Compound; Space group; Case; Functional; Remark; Computed bandgap [eV]; experimental value
LTB (Li2B4O7); I41cd, #110; -; B3LYP; -; 7.63; optical gap = 7.3 eV (absorption edge)
BiCdO2Cl; P21/m, #11; structure relaxed with r2SCAN+rVV10; DD-RSH-CAM with spin-orbit coupling; -; 4.92; -
β-cadmium tellurite; -; r²SCAN-relaxed geometry; TASK; -; 3.84; CdTeO3 (phase not stated): band gap = 3.9 eV (direct)
potassium fluoride (KF); Fm-3m, #225; r²SCAN-relaxed geometry; G0W0 from HSE06; -; 11.25; band gap = 10.8 eV
pyrite-type osmium disulfide; -; r²SCAN-relaxed geometry; PBEsol-1/2; -; 0.97; optical gap = 2.0 eV (300 K, direct)
TlTaS3; Pnma; on the r2SCAN structure; G0W0 from r2SCAN; -; 1.31; optical gap = 0.78 eV (at an unstated temperature)
Sm2O3; C2/m; -; r2SCAN+rVV10; 4f levels left out; 4.27; Sm2O3 (B-form, C2/m): optical gap = 5.04 eV (film, 298 K, UV absorption edge)
Ba2TbNbO6; I4/m, #87; -; r2SCAN0; 4f levels left out; 5.77; -
1T-platinum(IV) sulfide; -; -; r²SCAN; -; 1.17; band gap = 0.95 eV
Al2Mo3O12; P21/c; -; HSE; -; 5.43; -
orthorhombic yttrium orthoferrite; Pnma, #62; -; HSEsol; -; 3.53; band gap = 2.6 eV (n-type)
orthorhombic lanthanum orthoferrite; Pnma, #62; -; GGA-PBE; -; 0.70; -
rhombohedral bismuth iodide; -; structure relaxed with r2SCAN+rVV10; PBE0; -; 3.72; band gap = 1.7 eV (direct)
B1 magnesia; -; r²SCAN-relaxed geometry; LC-ωPBE; -; 12.21; band gap = 7.8 eV (rock-salt, approximate)
A-type praseodymium sesquioxide; -; r²SCAN-relaxed geometry; HLE17; 4f levels left out; 4.61; band gap = 3.8 eV (hexagonal)
CaIrO3; Cmcm; -; r2SCAN+rVV10, corrected for spin-orbit coupling; -; 0.00; band gap = 0.34 eV (post-perovskite, resistivity)
rock salt cesium fluoride; -; -; BEEF-vdW; -; 5.32; band gap = 10.0 eV
BaGd2ZnO5; Pnma, #62; -; PBE0; -; 5.32; -
zirconium(IV) chloride (ZrCl4); P2/c, #13; -; r2SCANh; -; 4.86; -
α-germanium monosulfide; -; structure relaxed with r2SCAN+rVV10; G0W0 from HSE06; -; 1.94; band gap = 1.65 eV
BGO (Bi4Ge3O12); I-43d, #220; -; r²SCAN; -; 4.13; band gap = 4.1 eV (eulytite, 298 K, approximate value)
claudetite I (arsenic(III) oxide); -; structure relaxed with r2SCAN+rVV10; r2SCANh; -; 4.94; band gap = 4.0 eV (monoclinic)
fluorite CdF2; Fm-3m; -; r²SCAN; -; 3.76; band gap = 8.0 eV (cubic fluorite)
Zn3As2; P42/nmc; on the r2SCAN structure; B3LYP; -; 0.82; Zn3As2 (I41/acd): band gap = 1.0 eV